formula & symmetry & method & result & measured \\
\hline
Ca2(O2)F2 & C2/m & DFT-r2SCAN & mean atomic volume 13.1 Å3/atom & - \\
FeO & C2/c & DFT-HSE06 & mean atomic volume 10.2 Å3/atom & FeO (R-3m): volume = 10.07 Å³/atom (8 K, diffraction) \\
beryllium tungsten oxide BeWO$_{4}$ & #13 & DFT-r2SCAN & computed E$_{gap}$ 3.69 eV & - \\
schiavinatoite (NbBO$_{4}$) & - & r2SCAN+rVV10 & theoretical density 5.26 g/cm³; formation energy with respect to competing phases -73 meV per atom; atomization energy per atom 6.94 eV atom⁻¹ & density = 5.27 g/cm³ (zircon type, X-ray density) \\
MgSb$_{2}$O$_{6}$ & #60 & DFT-HSE06 & ΔH$_{f}$ -1.68 eV atom⁻¹ & MgSb2O6 (bystromite (tetragonal), P42/mnm): formation enthalpy = -1743 kJ/mol, or -2.007 eV/atom (powder, 298.15 K, high-temperature oxide melt solution calorimetry) \\
TaWB2 & Amm2 & DFT-r2SCAN & theoretical density 14.91 g/cm³; formation energy with respect to competing phases -7 meV per atom; atomization energy per atom 7.72 eV atom⁻¹; density of states at the Fermi level 0.33 per eV per atom & - \\
lithium titanium sulfide Li$_{4}$TiS$_{4}$ & #121 & AMSET (on r2SCAN's bands) & electron mobility in the cell 12.9 cm2/V·s; hole mobility in the cell 6.0 cm2/V·s & - \\
intermetallic Mn$_{13}$Fe$_{2}$ & #2 & PBEsol+DMFT at 600 K with a fixed double counting & minimum of the magnetic-ion character at the VBM and at the CBM (DMFT, 0 if gapless or if the gap is set by a wide band) 0.00 % & - \\